Calculated properties

| Formula | Space group | System | experiment | Method | Remark | Atomic volume [Å3/atom] |
|---|---|---|---|---|---|---|
| CsTlF<sub>3</sub> | Fm-3m, no. 225 | - | - | SevenNet-l3i5 (machine-learned potential) | - | 23.2 |
| Y<sub>2</sub>Sc<sub>3</sub>N<sub>5</sub> | R-3m, no. 166 | -1.5% (10-10) biaxial strain | - | SevenNet-l3i5 (machine-learned potential) | - | 12.6 |
| SnSiGe<sub>2</sub> | R3m, no. 160 | - | - | PET-OMAD-S (machine-learned potential) | - | 24.7 |
| MgCd5S6 | P3m1 | - | - | revPBE | - | 26.6 |
| ilmenite-type MgGeO3 | R-3 | - | volume 9.67 Å³/atom (diffraction) | DFT-LDA | - | 9.5 |
| In2B2AlP5 | R3m | - | - | DFT (PBEsol) | - | 18.6 |
| Sc<sub>3</sub>NTe<sub>3</sub> | P-62m, no. 189 | - | - | DFT (PBEsol) | - | 23.6 |
| Zr<sub>2</sub>MoRu<sub>3</sub>Si<sub>3</sub> | Amm2, no. 38 | -1% [100] uniaxial strain | - | r2SCAN meta-GGA | - | 15.2 |
| MgAg<sub>2</sub>Sc | Fm-3m, no. 225 | - | - | r2SCAN meta-GGA | - | 18.9 |
| Ru7Pt | P4/mmm | - | - | DFT-LDA | - | 13.8 |
| WSSe | P-3m1 | - | - | vdW-DF-cx | - | 19.0 |
| hafnium silicate | F-43m, no. 216 | +1% (111) biaxial strain | unstrained HfSiO4 (I41/amd): volume 10.73 Å³/atom (diffraction) | DFT (PBE) | - | 23.5 |
| Hf<sub>2</sub>SiGeO<sub>8</sub> | Pmmm, no. 47 | - | - | MACE-MPA-0 (machine-learned potential) | - | 10.9 |
| Hf<sub>3</sub>Zr<sub>2</sub>N<sub>5</sub> | R-3m, no. 166 | +3% [010] uniaxial strain | - | DFT (PBE) | - | 12.0 |
| PbB<sub>2</sub>SiO<sub>6</sub> | R-3, no. 148 | - | - | DFT (PBE) | - | 10.8 |
| Ge<sub>5</sub>Si<sub>9</sub> | Cm, no. 8 | - | - | Tersoff (force field) | - | 20.9 |
| HfZrMo<sub>4</sub>N<sub>6</sub> | P312, no. 149 | - | - | PET-OMAD-S (machine-learned potential) | - | 10.4 |
| TaNbC<sub>2</sub> | Cm, no. 8 | +0.5% [001] uniaxial strain | - | PET-OMat-S (machine-learned potential) | - | 11.4 |
| LuGaAl<sub>2</sub>O<sub>6</sub> | R3, no. 146 | -1.2% (10-10) biaxial strain | - | CHGNet 0.3.0 (machine-learned potential) | - | 10.0 |
| hcp manganese | - | - | Mn (I-43m): volume 12.21 Å³/atom (298 K, diffraction) | MACE-MPA-0 (machine-learned potential) | - | 11.0 |
| SiSn | Cm | +0.75% biaxial strain in the (001) plane | - | PET-OMAD-S (machine-learned potential) | - | 26.7 |
| strontium zirconate | P4mm, no. 99 | at 9 gigapascals | SrZrO3 (Pnma) at ambient pressure: volume 13.79 Å³/atom (diffraction) | rigid-ion Morse (force field) | doubtful | 13.8 |
| ZrTiV2N4 | P2/m | +1.2% biaxial strain in the (001) plane | - | MACE-MPA-0 (machine-learned potential) | - | 9.8 |
| NbSSe | P3m1 | - | - | PBE+D3(BJ) | - | 20.0 |